* NiTe (F-43m): r²SCAN+rVV10 average volume per atom 22 Å³ per atom; vs measured: NiTe (P63/mmc): volume = 18.15 Å³/atom (diffraction)
* Ba3PbS4 (Pm-3m, no. 221): HSE06 hybrid DFT average volume per atom 31 Å³ per atom
* Br2Se2Sn3 (C2/m, no. 12): r²SCAN+rVV10 average volume per atom 31 Å³ per atom
* PbPdPo (P213, no. 198): r²SCAN+rVV10 average volume per atom 26 Å³ per atom
* Au2C6K3 (P-3m1, no. 164): r²SCAN+rVV10 average volume per atom 20 Å³ per atom
* Nb2O8ScTb (P2, no. 3): DFT (PBEsol) average volume per atom 12 Å³ per atom
* CaPdPb (P-62m): r2SCAN meta-GGA average volume per atom 23 Å³ per atom; vs measured: volume = 23.00 Å³/atom (diffraction)
* Cs2Ge3O9Ti (R32, no. 155): r²SCAN+rVV10 average volume per atom 17 Å³ per atom; vs measured: Cs2Ge3O9Ti (P63/m): volume = 15.46 Å³/atom (diffraction)
* CoF6Li2Na (R3, no. 146): r²SCAN+U average volume per atom 11 Å³ per atom
* LaReN3 (Pm-3m): r²SCAN+rVV10 average volume per atom 12 Å³ per atom
* BaHg2Mg7 (P4/mmm, no. 123): DFT (PBEsol) average volume per atom 24 Å³ per atom
* P7Ru12Sc2 (P-6, no. 174): r2SCAN meta-GGA average volume per atom 14 Å³ per atom